- BSF in P2_1/m, no. 11: HSE06+D3 volume 15.8 Å³ per atom
- In2Mg6N in Fm-3m, no. 225: PET-OMat-S (machine-learned potential) volume 19.7 Å³ per atom
- ordered In0.5Al0.5P in P3m1, no. 156, -2.25% uniaxial strain along [0001]: r2SCAN volume 22.7 Å³ per atom
- SnTe in Pnma, no. 62, -3% biaxial strain in the (100) plane: LDA volume 28.7 Å³ per atom [experimental value: unstrained SnTe (Fm-3m): volume 31.11 Å³/atom (diffraction)]